Calculated properties

[PBEsol] rocksalt GeSe, under 2 GPa pressure: volume = 20.8 Å³/atom [experimental value: GeSe (Pnma) at ambient pressure: volume 22.91 Å³/atom (diffraction)]
[PET-OMat-S+D3(BJ) (machine-learned potential)] Sc4InGaN6 (C2/m), biaxially strained by -4.5% in the (001) plane: volume = 10.6 Å³/atom
[r²SCAN] GaAlNP (P3m1), biaxially strained by -1% in the (0001) plane: volume = 14.8 Å³/atom
[LDA] InVP2Br2 (P-6m2): volume = 21.8 Å³/atom
[PBE] Pb2MgSSe2 (Immm), biaxially strained by +1% in the (010) plane: volume = 27.2 Å³/atom
[rigid-ion Morse (force field)] Ba4CaZr5O15 (Cmmm), +2% uniaxial strain along [001]: volume = 14.8 Å³/atom
[PBE] NaGe (I41/acd): volume = 33.2 Å³/atom
[PET-OMat-S (machine-learned potential)] TiWCo6 (P4/mmm), biaxially strained by +0.75% in the (001) plane: volume = 11.6 Å³/atom
[PBEsol] Ti2RuAl3 (I-4m2), biaxially strained by +1.2% in the (001) plane: volume = 15.5 Å³/atom
[PBEsol] Al3Ga3WO12 (R3): volume = 9.5 Å³/atom
[rev-vdW-DF2] CrPS4 (C2/m), spins antiparallel between neighbouring (110) planes: volume = 19.8 Å³/atom [experimental value: CrPS4 (C2): volume 20.16 Å³/atom (diffraction)]
[PBEsol] IrPt2Ni5Si8 (Pm), biaxially strained by -1.2% in the (001) plane: volume = 12.7 Å³/atom